Computed values

At the vdW-DF-C09 level, orthorhombic hafnium niobium titanium nitride HfNbTiN3 in Imm2 shows a density of states N(E) averaged over approximately EF ± 0.2 eV of 0.365 states/eV per atom.
At the LDA level, tetragonal Ge2 O6 Ti1 Zr1 in I4mm shows a V/N of 12.7 Å³/atom.
At the r²SCAN level, rhombohedral titanium vanadium oxide TiVO3 in R3c ((10-10) biaxial strain, ε = +2%) shows a net magnetization of 0.00 μB per atom.
According to GGA-PBEsol, Mg7MnAs4 in P-42m (at 1 GPa) has a net magnetization of 0.24 μB per atom.
According to LDA, CaRuO2Se in P4/mmm (at 10 GPa) (remark: doubtful) has a maximum site-projected spin moment of 0.001 μ_B.
At the r²SCAN level, LaSc4InN6 in C2/m shows a theoretical Eg^dir of 1.794 eV.
At the B3LYP level, hexagonal MgS (magnesium monosulfide) in P63mc (biaxially strained by +2% in the (0001) plane, cell otherwise fixed) shows a theoretical electronic band gap of 4.72 eV.
According to HSE06, hexagonal Cr2 Sb1 Te2 in P63/mmc has a theoretical electronic band gap of 0.00 eV.
At the PET-MAD-S 1.6 (machine-learned potential) level, trigonal Ge2 Hf1 Si1 in P3m1 shows a ΔEf of 0.27 eV atom⁻¹.
At the PBE+D3(BJ) level, monoclinic gallium vanadium telluride GaVTe4 in P2/m (-1.5% uniaxial deformation along [001]) shows a first-shell V bond distance (max.) of 2.709 Å.
At the GGA-PBE level, 2H-CuGaO2 in P63/mmc (+0.8% biaxial strain in the (0001) plane) (remark: without LO-TO splitting) shows a highest phonon wavenumber at q = 0 (without LO–TO splitting) of 713 cm-1. In experiments on unstrained CuGaO2 (rhombohedral delafossite, R-3m), the highest zone-centre phonon is 729 cm⁻¹ (Raman spectroscopy).
According to r²SCAN, gray antimony (Sb) (+1.5% uniaxial deformation along [11-20]) (remark: doubtful) has a density of states N(E) averaged over approximately EF ± 0.2 eV of 0.056 states/eV per atom.
According to GGA-PBEsol, monoclinic manganese nickel oxide MnNi3O4 in P2/m has a V/N of 9.1 Å³/atom.
According to GGA-PBEsol, orthorhombic C1 Ge1 Si2 in Pmn21 has a ΔEf of 0.14 eV atom⁻¹.
According to r²SCAN, hexagonal Nb2 S1 Se3 in P-6m2 (remark: doubtful) has a density of states N(E) averaged over approximately EF ± 0.4 eV of 0.692 states/eV per atom.
At the LDA level, monoclinic Ge1 Ni1 Pt1 Si1 in Pm shows a density of states N(E) averaged over approximately EF ± 0.2 eV of 0.289 states/eV per atom.
At the RPBE level, trigonal MgGeN2 (magnesium germanium nitride) in P3m1 ((0001) biaxial strain, ε = +1%) shows a theoretical electronic band gap of 0.00 eV. As measured, MgGeN2 (Pna21) has a band gap of 4.28 eV (film, optical transmittance).
At the GGA-PBEsol level, monoclinic magnesium zinc oxide MgZnO2 in Cm shows an incompressibility of 133 GPa.
At the rSCAN level, hexagonal MnTe (manganese monotelluride) in P63/mmc shows a maximum site-projected spin moment of 4.014 μ_B. As measured, MnTe (P63/mmc) has an ordered moment of 5 μB (NiAs type, for Mn).
According to SevenNet-0 (machine-learned potential), orthorhombic Au1 Ge3 La2 Si3 in Amm2 (remark: without LO-TO splitting) has a highest phonon wavenumber at q = 0 (without LO–TO splitting) of 356 cm-1.
According to HSE06@PBE, Cs2MoNaF6 in Fm-3m (-2.4% biaxial strain in the (111) plane) has a theoretical electronic band gap of 4.28 eV.
At the LDA level, Ge8SiC in Imm2 (remark: doubtful: it includes the strain energy of another functional's geometry) shows a ΔEf of 0.29 eV atom⁻¹.
According to GGA-PBEsol, Ag4SeTe in Pc has a V/N of 20.7 Å³/atom.
At the GGA-PBEsol level, Cs2HgCl4 in P21 shows a V/N of 35.7 Å³/atom. Experimentally, Cs2HgCl4 (Pnma) has a volume of 35.14 Å³/atom (diffraction).
At the r²SCAN level, hexagonal Al1 C4 Si1 Ti6 in P-6m2 ((0001) biaxial strain, ε = +2%) shows a V/N of 12.7 Å³/atom.
At the PET-OMAD-S (machine-learned potential) level, Ga4PAs2Sb in Cm shows a ΔEf of -0.26 eV atom⁻¹.
At the rev-vdW-DF2 level, trigonal C5 Ge3 Si6 Zr2 in P3m1 shows a ΔEf of 0.05 eV atom⁻¹.
According to GGA-PBEsol, trigonal indium aluminum antimonide InAl2Sb3 in P3m1 (+1% uniaxial deformation along [0001]) has a lowest zone-center optical phonon frequency (negative if imaginary) of 36.13 cm-1.
According to GGA-PBE, tetragonal Br1 Cl1 Cs1 I1 Sn1 in P4/mmm has a V/N of 42.5 Å³/atom.
At the LDA level, trigonal indium gallium sulfide InGa3S4 in P3m1 shows a V/N of 21.7 Å³/atom.
At the GGA-PBEsol level, trigonal Hg1 S1 Se1 Zn1 in P3m1 ((0001) biaxial strain, ε = +1.6%) shows a lattice strain perpendicular to the (0001) planes of -1.175 %.
According to LDA, orthorhombic As1 In4 N3 in Pmm2 (at p = 20 GPa) has a V/N of 15.6 Å³/atom.